Simulation summary

Compound	Space group	System	Functional	Remark	Result	measured
Al2ZnV2C	P6_3/mmc	-	r2SCAN+rVV10	-	mass density 4.95 g/cm^3; E_coh 4.79 eV per atom; DOS at EF 0.784 per eV per atom	-
Zn2Ge3O8	P4_332	-	HSE06	-	calculated minimum vertical gap between the valence and conduction bands 4.63 eV; calculated band-gap energy (incl. SOC) 4.58 eV	-
CuGePS	Pca2_1	-	r2SCAN	-	magnetic moment 0.00 μ_B/atom	-
Al8CuBi23O48	P1	-	r2SCANh	-	calculated band-gap energy (incl. SOC) 1.64 eV; mass density 7.93 g/cm^3; energy relative to competing phases 76 meV/atom	-
Ru6Ag4O19	I23	-	r2SCAN	-	magnetic moment 0.05 μ_B/atom	-
vasilite (Pd16S7)	-	-	PBEsol	-	average volume per atom 15.3 Å³/atom	volume = 15.48 Å³/atom (diffraction)
TiK2S3	Cmcm	(201) face	r2SCAN+rVV10	-	E_vac − E_VBM 4.78 eV	-
BeCd3Te4	Pmn2_1	(210) face	r2SCAN+rVV10	-	E_vac − E_VBM 5.53 eV	-
HfTe8	R-3	-	r2SCAN+rVV10	-	magnetic moment 0.00 μ_B/atom	-
Zr6HfSc2N9	P-31m	-	r2SCAN	-	shear modulus G 165 GPa; Young modulus 407 GPa	-
Sn8W8O33	P1	-	r2SCAN+U	-	bulk modulus 75 GPa	-
Ti5Cu2O11	P-1	-	r2SCAN+U	-	calculated minimum vertical gap between the valence and conduction bands 1.33 eV	-
VTaTiO6	P4_2nm	-	r2SCAN+U	-	average volume per atom 10.9 Å³/atom	-
TiSiAs	P4/nmm	(001) face	PBEsol	-	WF 4.80 eV	-
PbKOF	F-43m	-	HSE06	-	calculated VBM–CBM gap 3.86 eV	-
Ta3Cu6La3Ba6O25	Cmmm	-	r2SCAN	-	bulk modulus 146 GPa	-
AlBiTeO6	Pna2_1	(110) face	r2SCAN	-	surface energy γ 0.93 J/m²	-
Mo15CdMg8O32	Cm	-	r2SCAN+U	-	shear modulus G 45 GPa; Young modulus 123 GPa	-
RuSnIn14La16O48	P-1	-	r2SCANh	-	average volume per atom 13.9 Å³/atom	-
Al2Fe6C	Fm-3m	-	r2SCAN	-	bulk modulus 159 GPa	-
Ra3Pb2O3	P4/nmm	-	r2SCAN+rVV10	-	magnetic moment 0.00 μ_B/atom	-
KCoB3O6	C2221	-	r2SCAN	-	largest site-resolved magnetic moment 2.39 Bohr magnetons; magnetic polarization J 0.00 T; energy advantage of parallel spin alignment over the best alternative arrangement -19 meV per magnetic atom	-
GaNaTe2	I-42d	(101) face, against: water	band alignment in G0W0 (on r2SCAN's bands)	from the mean of two faces 0.3 eV apart	G0W0 ionization potential 6.19 eV; EA (G0W0) 3.42 eV; G₀W₀ band-edge margin for HER at pH 7 0.60 eV; depth of the G₀W₀ valence band maximum below the water oxidation level at pH 7 0.93 eV; lower of the G0W0 driving forces for HER and OER on the most stable facet at pH 7 0.60 eV	-
Lu4Rh7Ge6	Im-3m	-	r2SCAN	-	formation energy -1.00 eV per atom	-